Calculated properties

CsRbLi2Br4 (space group Imm2), +3.6% shear strain between [100] and [010]; HSE06+BSE; Eb (lowest direct exciton): 0.664 eV; lowest optically allowed excitonic transition energy: 4.649 eV; index of refraction at 589 nm (excitons included): 1.835
PTeF3 (space group Pmn21), under 8 GPa; HSE06+BSE; Eb (lowest direct exciton): 0.776 eV
urea (CH4N2O) (space group P-421m), under 4 GPa; G0W0+BSE; Eb (lowest direct exciton): 2.166 eV; lowest optically allowed excitonic transition energy: 7.191 eV; index of refraction at 589 nm (excitons included): 1.672; vs observed: CH4N2O (P-421m) at ambient pressure: refractive index = 1.603 (at 589 nm, along c, mineralogical optical data)
SbGaCl6 (space group C2); HSE06+BSE; Eb (lowest direct exciton): 1.095 eV; lowest optically allowed excitonic transition energy: 3.440 eV; reflectance R at λ = 589 nm: 13.81 %; index of refraction at 589 nm: 2.183
Ac2CrAlO6 (space group P4/mmm); HSE06+BSE (remark: not the ground state); Eb (lowest direct exciton): 2.381 eV
CaTiF6 (calcium hexafluorotitanate) (space group Fm-3m), +2% (001) biaxial strain; HSE06+BSE; Eb (lowest direct exciton): 3.814 eV; lowest optically allowed excitonic transition energy: 4.353 eV; index of refraction at 589 nm (excitons included): 1.556
Zr3GeO8 (space group I-42m); HSE06+BSE; Eb (lowest direct exciton): 0.562 eV; lowest optically allowed excitonic transition energy: 5.555 eV; index of refraction at 589 nm (excitons included): 2.232
BClBrI (space group P21/m), +0.5% (010) biaxial strain; G0W0+BSE; Eb (lowest direct exciton): 2.614 eV; lowest optically allowed excitonic transition energy: 5.154 eV; index of refraction at 589 nm (excitons included): 1.700
strontium aluminum platinum oxide (SrAl2PtO6) (space group R-3); HSE06+BSE; Eb (lowest direct exciton): 2.677 eV; lowest optically allowed excitonic transition energy: 3.896 eV; strong-absorption edge at α = 10 × 10⁴ cm⁻¹: 3.919 eV
orthorhombic lanthanum tantalate; HSE06+BSE (remark: doubtful); Eb (lowest direct exciton): 0.408 eV; index of refraction at 589 nm (excitons included): 2.252
NaAgC2N2 (space group R-3m); HSE06+BSE; Eb (lowest direct exciton): 1.046 eV; lowest optically allowed excitonic transition energy: 2.746 eV; strong-absorption edge at α = 10 × 10⁴ cm⁻¹: 2.559 eV; reflectance R at λ = 589 nm: 14.02 %; index of refraction at 589 nm: 2.197
C3H12AlN (space group R3m), under 3 GPa; G0W0+BSE; Eb (lowest direct exciton): 1.621 eV; lowest optically allowed excitonic transition energy: 6.503 eV; index of refraction at 589 nm (excitons included): 1.675
SnCdTlKS4 (space group I222); HSE06+BSE; Eb (lowest direct exciton): 0.424 eV; lowest optically allowed excitonic transition energy: 3.079 eV; index of refraction at 589 nm (excitons included): 2.751
C8H9NOS (space group P-1), at 3 GPa; G0W0+BSE; Eb (lowest direct exciton): 1.579 eV; lowest optically allowed excitonic transition energy: 4.790 eV; index of refraction at 589 nm (excitons included): 1.920
C6H6In2F2O4 (space group P-1); HSE06+BSE; Eb (lowest direct exciton): 1.171 eV; lowest optically allowed excitonic transition energy: 3.321 eV; index of refraction at 589 nm (excitons included): 1.927
α-calcium fluoride, +3% biaxial strain in (110), no Poisson relaxation; HSE06+BSE; Eb (lowest direct exciton): 1.360 eV; lowest optically allowed excitonic transition energy: 7.811 eV; index of refraction at 589 nm (excitons included): 1.561; vs observed: unstrained CaF2 (Fm-3m): exciton binding energy = 1 eV (single crystal, from exciton peak to conduction band bottom, spectra accuracy about 0.6 eV, X-ray emission/quantum yield spectra); unstrained CaF2 (fluorite, Fm-3m): refractive index = 1.43 (at 1000 nm)